DFT results

* tetragonal Ba3In2O6 (I4/mmm, No. 139): evGW0 from r²SCAN minimum direct band gap (evGW0) 3.31 eV
* rhombohedral Li4O12Si3Sn2 (R-3c, No. 167): evGW0 from r²SCAN minimum direct band gap (evGW0) 7.06 eV
* monoclinic MgSe3Zn2 (Cc, No. 9): evGW0 from r²SCAN minimum direct band gap (evGW0) 3.50 eV
* B20 RuGe (P213): evGW0 from r²SCAN minimum direct band gap (evGW0) 0.45 eV; vs lab value: band gap = 0.15 eV (B20 cubic, ceramic, electrical resistivity)
* orthorhombic AuCdCsS2 (Cmme, No. 67): evGW0 from r²SCAN minimum direct band gap (evGW0) 4.20 eV
* monoclinic K2CN2 (potassium cyanamide) (C2/m, No. 12): evGW0 from r²SCAN minimum direct band gap (evGW0) 6.30 eV
* chalcopyrite MgSiP2 (I-42d): evGW0 from r²SCAN minimum direct band gap (evGW0) 2.40 eV; vs lab value: band gap = 2.34 eV (chalcopyrite, UV-vis-NIR transmittance)
* orthorhombic BaN2Si (Cmce, No. 64): evGW0 from r²SCAN minimum direct band gap (evGW0) 4.93 eV; vs lab value: band gap = 4.1 eV (powder, diffuse reflectance)